First-principles data

Crystal & Space group & Case & experiment & Method & Remark & Result \\
\hline
YCo2Si4 & R-3m & - & - & r2SCAN & - & formation energy from the elements -0.62 eV/atom \\
Li2CdSiSe4 & P21 & - & - & r2SCAN+rVV10 & - & average volume per atom 23.9 Å³ per atom \\
KNaNiP2 & Fmmm & - & - & r2SCAN & - & mass per unit volume 2.95 g/cm3; formation energy ΔEcp relative to the most competing phases 246 meV/atom; cohesive energy of the solid 2.99 eV/atom; DOS at EF 0.51 per eV per atom \\
NaRh5In4 & C2/m & - & - & PBEsol & - & formation energy from the elements -0.31 eV/atom \\
Zr3ZnO & Cmcm & - & - & r2SCAN & - & average volume per atom 16.9 Å³ per atom \\
Y2MgGeO6 & P21/c & - & - & HSE06 & - & calculated bandgap energy 6.77 eV \\
MgAu2P2S6 & C2 & - & - & r2SCANh & - & calculated smallest direct gap 2.69 eV; mass per unit volume 4.40 g/cm3; formation energy ΔEcp relative to the most competing phases 17 meV/atom \\
Ca2CrTc2O12 & C2/c & - & - & r2SCAN & - & average volume per atom 13.9 Å³ per atom \\
palladium disulfide & P-1 & - & PdS2 (Pbca): band gap 0.7 eV & HSE06 with spin-orbit coupling & - & calculated bandgap energy 1.66 eV \\
BeAl2O4 & Pnma & - & density 3.7 g/cm³ (chrysoberyl, from specific gravity) & r2SCAN & - & mass per unit volume 3.71 g/cm3; formation energy ΔEcp relative to the most competing phases -16 meV/atom; cohesive energy of the solid 6.42 eV/atom \\
zinc-blende copper iodide & - & tellurium substitutional on iodine (TeI) & - & the study of a defect (r2SCAN, along one configuration coordinate) & - & acceptor-related photoluminescence bandwidth (room temperature) 0.13 eV \\
FrAl2SbTe2 & P-4m2 & - & - & HSE06 & - & calculated bandgap energy 1.64 eV \\
Ta5W17GeAs & I4mm & - & - & r2SCAN & - & average volume per atom 16.6 Å³ per atom \\
Sr2BiScO6 & P21/c & (0 0 1) facet & - & r2SCAN & - & surface energy γ 1.13 J/m² \\
Co2ZnGa4Ge & P2 & (11-1) surface & - & r2SCAN & on the ZnGa2 side of (11−1), nearest to Co & r2SCAN E_act for surface dissociation of H2 (gas-phase initial state) 0.12 eV \\
yttrium(III) telluride & R-3m & - & - & r2SCAN & - & net spin moment 0.00 μB per atom \\
Li4Zn5Ga2SiAs8 & P-42m & - & - & r2SCAN & - & average volume per atom 19.2 Å³ per atom \\
BiAlSiO5 & P21/c & - & - & r2SCAN & - & formation energy from the elements -2.59 eV/atom \\
CsTbMnS3 & Cmcm & - & - & r2SCAN+rVV10 & 4f moments left out & largest site-resolved magnetic moment 4.00 Bohr magnetons; saturation magnetization 0.00 T; energy of the lowest non-ferromagnetic order relative to the ferromagnetic state -85 meV per magnetic atom \\
TiSnF6 & R-3 & - & - & r2SCAN & - & formation energy from the elements -3.17 eV/atom \\
Ti5Si3B & P63/mcm & (0001) facet & - & r2SCAN & - & r2SCAN molecular adsorption energy of CH4 -0.35 eV \\
ordered BeGe0.5Si0.5As2 & Cc & - & - & r2SCAN+rVV10 & - & net spin moment 0.00 μB per atom \\
GeMo7Si16O48 & P2 & - & - & r2SCAN+U & - & mass per unit volume 3.82 g/cm3; formation energy ΔEcp relative to the most competing phases 81 meV/atom \\
Zn5Ni24FeO30 & C2/m & - & - & r2SCAN+U & - & average volume per atom 9.3 Å³ per atom \\